DFT results

| Compound | Symmetry | System | observed | Functional | Remark | Result |
|---|---|---|---|---|---|---|
| ordered Ba0.5Sr0.5HfO3 | P4/mmm | - | - | DFT (PBE) | - | formation energy -3.5 eV/atom |
| Hg2Cd5S6Te | R3m | - | - | PET-OMat-S (machine-learned potential) | - | shear modulus (Hill average) 15.94 GPa; Young's modulus (Hill average) 43.03 GPa; elastic constant C11 72.31 GPa; elastic constant C12 35.86 GPa; elastic constant C13 32.88 GPa; elastic constant C33 81.64 GPa |
| GaAl2N2P | P21 | - | - | DFT (PBE) | - | density 3.703 g/cm³; mean distance to the nearest neighbour 2.004 Å; lattice constant a 5.858 Å; lattice constant b 5.477 Å; lattice constant c 5.866 Å; β of the conventional cell 119.5 ° |
| ordered PtNiGe0.75Si1.25 | Pm | uniaxial strain ∥ [010]: +1.2% | - | DFT (PBEsol) | - | volume 14 Å³/atom |
| HfGeTi2O8 | P2 | +2.4% (001) biaxial strain | - | DFT (PBEsol) | - | volume 12 Å³/atom |
| TaSiC2 | P3m1 | - | - | DFT-LDA | doubtful: it includes the strain energy of another functional's geometry | formation energy 0.0 eV/atom |
| ordered W0.25Mo0.75S2 | Cm | uniaxial strain ∥ [010]: +1% | - | HSE06@PBE | doubtful: the k-points may have missed a band edge, or a crossing of bands | calculated band gap 1.3 eV |
| ordered TiGaSn0.5Ge0.5 | P4mm | +1% [110] uniaxial strain, lateral dimensions fixed | - | DFT (PBEsol) | - | density of states within about 0.2 eV of the Fermi level 0.666 states/eV per atom; energy relative to the unstrained cell 0.976 meV/atom; uniaxial stress, positive in tension 1.701 GPa |
| CoCrCl6 | - | sheet, +4% uniaxial strain along a shortest lattice vector | - | PBEsol+U | doubtful: the run may have ended in a false, metastable or unconverged electronic or spin state | magnetic moment 0.6 μB/atom |
| rhombohedral BTO | R3m | uniaxial strain ∥ [1-100]: -3.6% | - | SevenNet-l3i5 (machine-learned potential) | - | energy relative to the unstrained cell 8.309 meV/atom; uniaxial stress, positive in tension -6.619 GPa |
| WAs | I41md | - | - | hybrid DFT (HSE06) | - | calculated band gap 0.0 eV |
| Hf3Si5C8 | P-4 | - | - | PET-OMAD-S (machine-learned potential) | - | lowest optical phonon at the zone centre (negative if imaginary) 83.72 cm⁻¹ |
| Cs2Ag2TiTe4 | P42/mcm | - | - | DFT (PBEsol) | - | elastic constant C33 30.05 GPa; elastic constant C44 12.40 GPa; Poisson's ratio (Hill average) 0.277; longitudinal speed of sound in a polycrystal 2.602 km/s; transverse speed of sound in a polycrystal 1.444 km/s; elastic Debye temperature 147.5 K |
| hexagonal lithium peroxide | P63/mmc | +1% [11-20] uniaxial strain, lateral dimensions fixed | - | DFT (PBEsol) | - | static dielectric constant 9 |
| silicon-XII | - | - | Si (Fd-3m): volume 20.02 Å³/atom (298 K, diffraction) | PW91 | - | volume 18 Å³/atom |
| LiC | Immm | +4.5% biaxial strain in the (001) plane | - | DFT (PBEsol) | doubtful | strain normal to the (001) plane -1.457 % |
| BaPtIn | P-6m2 | - | - | DFT (PBE) | - | density of states within about 0.2 eV of the Fermi level 0.747 states/eV per atom; mean Fermi velocity 4.389 10⁵ m/s |
| ZrSiC2 | P3m1 | - | - | PET-OMat-S (machine-learned potential) | - | elastic constant C44 9.55 GPa; Poisson's ratio (Hill average) 0.379 |
| B5N2As3 | Imm2 | - | - | DFT (PBEsol) | - | calculated band gap 0.0 eV |
| Al4HfZrC5 | R3m | - | - | DFT (r2SCAN) | - | volume 12 Å³/atom |
| In3GaP3Sb | Pm | - | - | vdW-DF-C09 | - | formation energy -0.1 eV/atom |
| ordered Hf0.75Ti0.25S0.25Se1.75 | - | two-dimensional structure | - | LAK | - | ionization potential 5.8 eV |
| Li6SbBi | R-3m | +1% (0001) biaxial strain | - | DFT (PBE) | - | hole mass (harmonic mean over directions) 0.206 m_e; energy relative to the unstrained cell 1.033 meV/atom; mean in-plane stress, positive in tension 0.873 GPa |
| Cs2ZrBr3I3 | R3m | +1% (0001) biaxial strain | - | MACE-MPA-0 (machine-learned potential) | - | volume 45 Å³/atom |